Task: estimate the PBEsol result for tetragonal SiGe5N8 (#82) (+1.5% equibiaxial strain in (001), other strain components zero).
Answer: mean biaxial stress (tension positive) 6.392 GPa

Task: estimate the revTPSS result for trigonal WMo2ReS8 (#156).
Answer: calculated energy gap 0.00 eV

Q: What does r2SCAN give for trigonal GeTa4C4Sn (#156)?
A: The crystallographic density Dx is 10.06 g/cc, the avg. NN distance rNN is 2.144 angstrom, the lattice parameter along the a axis is 3.547 angstrom, the lattice parameter c is 14.59 angstrom and the mean radius of the first coordination shell around the tantalum site is 2.095 angstrom.

Task: estimate the SevenNet-l3i5 (machine-learned potential) result for orthorhombic Pb2ZrTiO6 (#38) (uniaxial strain ∥ [100]: +2%, transverse dimensions constant).
Answer: strain energy 3.356 meV atom⁻¹ and uniaxial stress (+ tensile, − compressive) 3.652 GPa

Task: estimate the PBE+U result for cubic Rb2KCrF6 (#225).
Answer: total magnetic moment per atom 0.30 μ_B/atom

Task: estimate the PBE result for a nanosheet of Bi3SbSe6 (uniaxial ΔL/L0 = +2% along the in-plane direction orthogonal to a shortest lattice vector).
Answer: ionization energy 5.52 eV

Q: What does PET-OMat-S (machine-learned potential) give for orthorhombic W2GeSiO8 (#35)?
A: The V/N is 10.5 Å³ per atom.

Q: What does MACE-MPA-0 (machine-learned potential) give for orthorhombic Sc6InN7 (#71) (P = 6 GPa)?
A: The V/N is 11.3 Å³ per atom.

Task: estimate the PET-OMat-S (machine-learned potential) result for tetragonal Sr2MnFeO6 (#123).
Answer: C44 89.84 GPa, Hill-averaged Poisson ratio 0.218, longitudinal acoustic velocity (polycrystalline average) 6.658 km/s, polycrystalline shear wave velocity 3.996 km/s and ΘD (elastic) 577.9 K

Task: estimate the LDA result for rhombohedral GaAlO3 (#155).
Answer: me* 0.34 m₀

Task: estimate the PBE result for hexagonal CaFe2Ga6Al3 (#191).
Answer: formation energy from the elements -0.27 eV/atom

Task: estimate the PBE+U result for orthorhombic K2NiC2O6 (#43).
Answer: maximum atom-resolved spin moment 1.780 Bohr magnetons

Q: What does MS2 give for ZrTi2N3 (I4/mmm) (-3% uniaxial strain along [100])?
A: The DOS within ~0.2 eV of EF is 0.364 states/eV per atom.

Q: What does WC give for rhombohedral Ba2STe (#166) (+1.5% equibiaxial strain in (0001), other strain components zero)?
A: The calculated direct gap Eg,dir is 1.946 eV.

Q: What does MACE-MPA-0 (machine-learned potential) give for β-cristobalite SiO2 (#227)?
A: The V/N is 17.3 Å³ per atom.
As measured, it has a volume of 15.04 Å³/atom (diffraction).

Q: What does PBE+D3(BJ) give for monoclinic Mo4SeS7 (#8) ((001) plane strained biaxially by +1.5%)?
A: The V/N is 18.0 Å³ per atom.